Computed values

ZrTiN2 (P4/mmm), +1.5% uniaxial strain along [001] by GGA-PBEsol → calculated bandgap 0.0 eV
Be4EuZn4Al4 (C2/m) by PBE+U → ΔEf 0.1 eV/atom
hcp Tc (P63/mmc) by r²SCAN → V/N 14 A^3/atom [experiment: volume 14.30 Å³/atom (diffraction)]
SbBP2 (P3m1) by vdW-DF-C09 → lowest zone-centre optic mode frequency (negative when imaginary) 72.59 1/cm